{"compound": "SnGe3", "space_group": "P3m1", "system": "neutral Sn vacancy, 36-atom cell", "method": "r²SCAN", "DOS near E_F (about ±0.4 eV) [states/eV per atom]": 0.185}
{"compound": "In5Ta6", "space_group": "P63/mmc", "system": "substitutional Pb impurity at the In site (next to 9 Ta), 1 in 20", "method": "r2SCAN+rVV10", "DOS near E_F (about ±0.4 eV) [states/eV per atom]": 0.436}
{"compound": "HfMoN2", "space_group": "P-6m2", "method": "GGA-PBEsol", "DOS near E_F (about ±0.4 eV) [states/eV per atom]": 0.290}
{"compound": "hafnium monocarbide (HfC)", "space_group": "I4/mmm", "system": "substitutional Sc impurity at the Hf site, under +0.5% of biaxial strain in the (001) plane, 25% Sc", "method": "GGA-PBE", "DOS near E_F (about ±0.4 eV) [states/eV per atom]": 0.273}
{"compound": "Pt5Ru3", "space_group": "C2/m", "system": "neutral Ru vacancy defect (next to 5 Pt and 7 Ru), 24-atom cell", "method": "optB88-vdW", "DOS near E_F (about ±0.4 eV) [states/eV per atom]": 1.129}
{"compound": "MoSe8TaW2", "space_group": "Pmm2", "method": "GGA-PBE", "DOS near E_F (about ±0.4 eV) [states/eV per atom]": 0.255}
{"compound": "C2NbW", "space_group": "P-6m2", "system": "substitutional Se impurity at the C site (next to 3 Nb and 3 W), 1 in 16", "method": "GGA-PBEsol", "DOS near E_F (about ±0.4 eV) [states/eV per atom]": 0.328}
{"compound": "BaMoO8P2", "space_group": "C2/m", "method": "GGA-PBE", "DOS near E_F (about ±0.4 eV) [states/eV per atom]": 0.240, "spin polarisation in the vicinity of the Fermi level [%]": 99.83, "highest spin moment of any atom [Bohr magnetons]": 1.051, "measured": "ordered moment = 1.42 μB (for Mo, with a calculated covalent form factor, at 1.5 K, by neutron diffraction, on a powder)"}